DFT results

Task: estimate the PBEsol result for cesium strontium chloride (CsSrCl3) (Cm) (uniaxially strained by -0.75% along [100]).
Answer: atomic volume 35.5 Å³ per atom

Task: estimate the PET-OMAD-S (machine-learned potential) result for hexagonal close-packed tantalum metal.
Answer: atomic volume 18.2 Å³ per atom
When Ta (P-421m) is measured, the volume is 18.34 Å³/atom (diffraction).

Q: What does PBE give for NbHfN2 (P-6m2)?
A: The atomic volume is 11.2 Å³ per atom.

Q: What does GFN1-xTB (tight binding) give for SnGe (R-3m)?
A: The atomic volume is 28.6 Å³ per atom.

Q: What does MACE-MPA-0 (machine-learned potential) give for ZrLa2N2S2 (P-6m2)?
A: The atomic volume is 20.7 Å³ per atom.

Task: estimate the PBEsol result for D1a Ni4W.
Answer: atomic volume 11.3 Å³ per atom
As measured, it has a volume of 11.67 Å³/atom (diffraction).

Task: estimate the PBE result for FePb2TaO6 (Fm-3m) (-2% uniaxial strain along [001]) (remark: not the ground state).
Answer: atomic volume 12.4 Å³ per atom

Q: What does PBEsol give for CsNiCl3 (P63/mmc)?
A: The atomic volume is 25.4 Å³ per atom.
Experimentally, it has a volume of 25.93 Å³/atom (100 K, diffraction).

Q: What does PBEsol give for rock-salt lithium fluoride?
A: The atomic volume is 8.1 Å³ per atom.
Measurements on it find a volume of 8.17 Å³/atom (diffraction).

Q: What does PBEsol give for Au2CuIn3Sn6 (P3m1)?
A: The atomic volume is 24.4 Å³ per atom.

Task: estimate the r2SCAN result for MgNaBO3 (C2/c).
Answer: atomic volume 9.9 Å³ per atom
As measured, it has a volume of 10.02 Å³/atom (295 K, diffraction).

Q: What does PET-MAD-S 1.6+D3(BJ) (machine-learned potential) give for AlGa2In3P6 (P3m1)?
A: The atomic volume is 22.7 Å³ per atom.